DFT (PBEsol) run on Ga2S4Zn, (101)-oriented film, slab thickness of about 9 Å, indexed in the ordered cell, S atoms nearest the surface replaced with O finished: calculated band gap = 2.30 eV
DFT (PBEsol) run on GeO4Ti [Cmmm], neutral missing Ge atom, simulation box of 24 atoms finished: calculated widest gap near the Fermi level = 1.523 eV, calculated gap between filled and empty levels = 0.100 eV
DFT (PBEsol) run on monoclinic CoGe, (100) face, 11.4 Å thick finished: work function = 4.57 eV
HSE06 hybrid DFT run on BiSbTe3 [R3m] finished: calculated smallest direct gap = 0.315 eV
DFT (PBE) run on Ca2N [R-3m] finished: volume = 24.1 Å³/atom; vs experiment: volume = 24.02 Å³/atom (298 K, diffraction)
DFT (PBE) run on ClI2Na3 [P-3m1], (11-20) face, 6.6 Å thick finished: surface energy = 0.21 J/m2
r2SCAN meta-GGA run on MoN4Nb3 [Pmm2], Sb-for-Nb substitution (site 3 of 3), x_Sb = 8.33% finished: lattice constant a = 2.940 Å, lattice constant b = 5.801 Å, lattice constant c = 5.092 Å, mean distance from the doped site to its 6 nearest neighbours = 2.386 Å, change in volume per atom = 1.834 %
DFT (PBEsol) run on chalcopyrite As2SiZn, neutral missing As atom, simulation box of 32 atoms finished: mean outward shift of the defect site's first shell of neighbours = 0.019 Å, largest shift of a host atom = 0.372 Å
DFT (PBEsol) run on wurtzite SeZn, (10-10) face, 13.8 Å thick finished: calculated smallest direct gap = 1.597 eV; vs experiment: bulk SeZn (wurtzite, P63mc): band gap = 2.8 eV
DFT-LDA run on ReO3-type O3W, neutral interstitial H, simulation box of 32 atoms (remark: doubtful: the moment doesn't fit the electron count, so bands are partly filled on this k-mesh) finished: net spin moment of the cell = 0.891 μB, largest spin moment on one atom = 0.313 μB
PBE+D3(BJ) run on ScInNb2S4Se4 [Cm] finished: density of states within about 0.4 eV of the Fermi level = 0.255 states/eV per atom
DFT (PBE) run on Hf2MgO5 [Cmcm] finished: lattice constant a = 3.987 Å, lattice constant b = 10.38 Å, lattice constant c = 10.50 Å, density = 7.047 g/cm³, mean distance to the nearest neighbour = 2.031 Å, shortest distance between two atoms = 1.988 Å
DFT (PBEsol) run on Ga3PAsSb [Imm2] finished: calculated smallest direct gap = 0.252 eV
revPBE run on MgN2Sn [P-6m2], S-for-N substitution (next to 3 Mg and 2 Sn), 1/16 substitution finished: density of states within about 0.4 eV of the Fermi level = 0.048 states/eV per atom
DFT (PBE) run on AlC2CdZr4 [P-6m2], Sn-for-Al substitution, biaxial ε∥ = -0.75% on (0001), doping level 1/4 finished: density of states within about 0.4 eV of the Fermi level = 0.516 states/eV per atom
DFT (PBE) run on CGeSiSn [P3m1] finished: density of states within about 0.4 eV of the Fermi level = 0.091 states/eV per atom
DFT (PBEsol) run on AlB2GaN4 [P3m1], (11-20) face, 5.7 Å thick finished: ionization energy = 5.14 eV
r2SCAN meta-GGA run on β-Nb2N [P-31m], (10-10) surface, 4.6 Å film finished: work function = 3.52 eV
DFT (PBEsol) run on GaN6Sc5 [P-62m] finished: energy of formation = -1.64 eV/atom
DFT (PBEsol) run on Cu2InScO4 [P-3m1], neutral In vacancy, 32-atom cell finished: net spin moment of the cell = 3 μB, largest spin moment on one atom = 0.224 μB
DFT (PBE) run on Al2AsCaIn [P3m1], neutral As-on-Ca antisite, simulation box of 30 atoms finished: density of states within about 0.4 eV of the Fermi level = 0.405 states/eV per atom
LAK run on AlN2Sc [Cm], Pb-for-Al substitution (site 3 of 3), 1/9 substitution finished: calculated widest gap near the Fermi level = 1.621 eV, calculated gap between filled and empty levels = 0.000 eV
DFT (PBEsol) run on AgFe3 [Pm-3m] finished: net moment = 1.88 μB/atom
DFT-LDA run on antifluorite K2S finished: volume = 31.2 Å³/atom; vs experiment: volume = 33.65 Å³/atom (diffraction)
PBE+D3(BJ) run on GaInS2 [P-3m1], atomically thin sheet, thickness of 2 layers finished: cleavage energy = 0.30 J/m2
DFT (PBE) run on C2SiTa [R3m], (11-20) face, 6.4 Å thick (remark: doubtful: it includes the strain energy of another functional's geometry) finished: surface energy = 1.85 J/m2
DFT (PBEsol) run on CoPd [R-3m], (11-20) face, 7.9 Å thick finished: density of states within about 0.2 eV of the Fermi level = 1.198 states/eV per atom, spin polarisation near the Fermi level = -77.95 %, largest spin moment on one atom = 2.004 μB
DFT (PBEsol) run on Al4Cu3Ni [Im-3m] (remark: doubtful: it includes the strain energy of another functional's geometry) finished: energy of mixing from NiAl and CuAl in the Pm-3m structure = -28.31 meV/atom
HSE06 hybrid DFT run on Pb2SSe [R-3m], (11-20) surface, 4.3 Å film finished: calculated smallest direct gap = 2.498 eV; vs experiment: bulk PbS0.5Se0.5 (alloy, Fm-3m): band gap = 0.33 eV (300 K)
DFT (PBEsol) run on CSi2 [P-3m1] finished: density of states within about 0.2 eV of the Fermi level = 0.221 states/eV per atom
HSE06@PBE run on As3Ga5P2 [Imm2], (100) face, 5.9 Å thick finished: electron affinity = 4.64 eV
DFT (PBE) run on Cu2NiO4 [Imma] finished: volume = 10.2 Å³/atom